At the r²SCAN level, Pt3Ga (I4/mcm) shows a bulk modulus B_0 of 233 GPa.
According to r²SCAN, La5Ga2P (No. 62) has a mean atoms-in-molecules (AIM) charge on La of 1.07 e, a mean atoms-in-molecules (AIM) charge on Ga of -1.72 e and a mean atoms-in-molecules (AIM) charge on P of -1.93 e.
According to HSE, AgCuHgSnTe4 (I-4) has a computed direct band gap of 0.29 eV and a computed electronic band gap E_g with SOC included of 0.00 eV.
At the r²SCAN level, FePd9Ag2 (No. 123) shows an iron 3d density of states at the Fermi energy per eV per iron atom of 0.61, a palladium 4d density of states at the Fermi energy per eV per palladium atom of 0.88 and a silver 4d density of states at the Fermi energy per eV per silver atom of 0.089.
According to r²SCAN, Sc4TeSe2 (No. 63) has a ρλ product along the least favorable axis of 33.3 ×10⁻¹⁶ Ω m².
At the r2SCAN + SOC level, BaAg2SiTe3Se (No. 1) shows a spin splitting of the valence band of 23 meV, a valence-band spin-splitting constant of 0.51 eV Å, a conduction band spin-splitting energy of 19 meV and a linear spin-splitting coefficient of the conduction band of 0.49 eV Å.
At the r²SCAN level, BiAlO3 (No. 26) shows a density-of-states mass of conduction electrons of 0.57 m_e, a N_c at 300 K of 1.1e+19 per cm³, a splitting between the lowest and second-lowest conduction bands of 0.00 eV, an effective mass (holes) of 0.80 m_e, a density of states effective mass of holes of 0.78 m_e and an effective density of states for holes at T = 300 K of 1.7e+19 per cm³.
At the r²SCAN level, Zr4Pd2N (No. 227) shows a volume-normalised absorption cross-section of a small spherical particle in water over 400–700 nm of 15 μm²/μm³ and a volume-normalised absorption cross-section of a small spherical particle in water over 700–1350 nm of 5.5 μm²/μm³.
At the r²SCAN level, La2Ir4ZnSi3 (No. 115) shows a mean atomic volume of 17.8 A^3/atom.
According to r²SCAN, BaMg2GeSi (No. 107) has a zz component of the Si electric-field-gradient tensor in its principal axis system of 4.31 ×10²¹ V/m² and a η_Q(Si) of 0.00.
At the r²SCAN level, Zr4IrC2 (No. 63) shows a volume-normalised absorption cross-section of a small spherical particle in water over 400–700 nm of 16 μm²/μm³ and a volume-normalised absorption cross-section of a small spherical particle in water over 700–1350 nm of 5.3 μm²/μm³.
According to r²SCAN, Ra2CdNpO6 (Fm-3m) has a distance between the nearest neptunium and oxygen atoms of 2.06 Å, a distance between the nearest cadmium and oxygen atoms of 2.28 Å and a distance between the nearest radium and oxygen atoms of 3.08 Å.
According to r²SCAN, La2Pt3SnSi4 (P-4m2) has a computed E_g of 0.00 eV.
According to r²SCAN, Zr2RuSi2 (No. 12) has a zirconium 4d density of states at the Fermi energy per eV per zirconium atom of 0.57, a ruthenium 4d density of states at the Fermi energy per eV per ruthenium atom of 0.50 and a silicon 3p density of states at the Fermi energy per eV per silicon atom of 0.12.
At the r2SCAN+rVV10 level, LaPuBr6 (R-3) shows an E_above_hull of 92 meV per atom, a cohesive energy of 4.13 eV atom⁻¹, a volumetric mass density of 5.06 g cm⁻³ and an E_form (SOC) of -2.011 eV atom⁻¹.
According to r²SCAN, MgPd4Sn (No. 12) has a number of 4d electrons per palladium atom in filled states of 9.5, a normalized first moment of the occupied Pd 4d projected density of states about E_F of -2.82 eV, a number of 5s electrons per tin atom in filled states of 1.4, a normalized first moment of the occupied Sn 5s projected density of states about E_F of -8.19 eV, a number of 5p electrons per tin atom in filled states of 2.7 and a normalized first moment of the occupied Sn 5p projected density of states about E_F of -4.02 eV.
At the r²SCAN level, Zr3Al5 (No. 47) shows a zirconium 4d density of states at the Fermi energy per eV per zirconium atom of 0.80 and an aluminum 3p density of states at the Fermi energy per eV per aluminum atom of 0.15.
According to r²SCAN, TaMo3 (P4/nmm) has a R(450 nm) of 57 %, a R(550 nm) of 58 %, a R(633 nm) of 60 % and a R(650 nm) of 61 %.
According to r²SCAN, V3Ga (No. 63) has a magnetic moment per atom of 0.00 μB/atom.
According to r2SCAN+rVV10, Sr2EuI6 (No. 12) has an in-plane hole effective mass of 28 m_e, a density of states effective mass of holes of 16 m_e, an effective density of states for holes at T = 300 K of 1.6e+21 per cm³, an E(VB) − E(VB−1) in the spin channel of the valence-band maximum of 0.00 eV and a separation of the valence-band edges of the two spin channels of 2.53 eV.
According to r²SCAN, MnFe3 (No. 223) has a volume-normalised absorption cross-section of a small spherical particle in water over 400–700 nm of 12 μm²/μm³ and a volume-normalised absorption cross-section of a small spherical particle in water over 700–1350 nm of 2.6 μm²/μm³.
According to r2SCAN+rVV10, ordered Ta0.75Nb0.25S2 (No. 166) has a modulus of the niobium nuclear quadrupole coupling e²Qq/h of 50.4 MHz and a position of the highest-frequency peak in the niobium NQR spectrum of 8.41 MHz.
According to r²SCAN, LiYGa4 (No. 187) has a mean atomic volume of 18.4 A^3/atom. As measured, it has a volume of 18.48 Å³/atom (diffraction).
According to r²SCAN, Mg6Cu2Ag (Immm) has a ρλ product along the least favorable axis of 19.0 ×10⁻¹⁶ Ω m².
According to r2SCAN shifted to the HSE06 gap, BaAg6F12 (No. 166) has a n(E ⊥ c) at 589 nm of 0.77 and a refractive index along the c axis at 589 nm of 1.71.
At the r2SCAN+rVV10 level, SrZn2Cl6 (No. 15) shows a zz component of the Sr electric-field-gradient tensor in its principal axis system of -5.69 ×10²¹ V/m², a η_Q(Sr) of 0.21, a modulus of the strontium nuclear quadrupole coupling e²Qq/h of 42.0 MHz, a position of the highest-frequency peak in the strontium NQR spectrum of 6.97 MHz, a zz component of the Zn electric-field-gradient tensor in its principal axis system of -4.77 ×10²¹ V/m² and a η_Q(Zn) of 0.34.
At the r²SCAN level, ordered In0.5Al0.5P (No. 122) shows a zz component of the In electric-field-gradient tensor in its principal axis system of 1.77 ×10²¹ V/m², a η_Q(In) of 0.00, a modulus of the indium nuclear quadrupole coupling e²Qq/h of 33.0 MHz, a position of the highest-frequency peak in the indium NQR spectrum of 5.51 MHz, a zz component of the Al electric-field-gradient tensor in its principal axis system of -0.32 ×10²¹ V/m² and a η_Q(Al) of 0.00.
According to r²SCAN, ScZn4Al (C2/m) has a dip position in the reflection spectrum of 430 nm and a reflectance at the local minimum of the reflection spectrum of 57 %.
According to r2SCAN+U, KNiAsF6 (No. 143) has a computed direct band gap of 4.40 eV.
According to r2SCAN+U, MnTiO4 (No. 66) has a mean Mn Bader volume of 6.6 Å³, a mean Ti Bader volume of 6.9 Å³ and a mean O Bader volume of 13.0 Å³.
At the r²SCAN level, Cu2Au7 (No. 189) shows a mean Cu Bader volume of 11.8 Å³ and a mean Au Bader volume of 17.7 Å³.
According to r2SCAN+rVV10, the 121Sb Mössbauer spectrum of Mg3BiSb (P3m1) has a Sb IS vs. InSb of 1.21 mm/s, a quadrupole coupling eQV_zz at the Sb site of -0.79 mm/s, a zz component of the Sb electric-field-gradient tensor in its principal axis system of 1.81 ×10²¹ V/m² and a η_Q(Sb) of 0.00.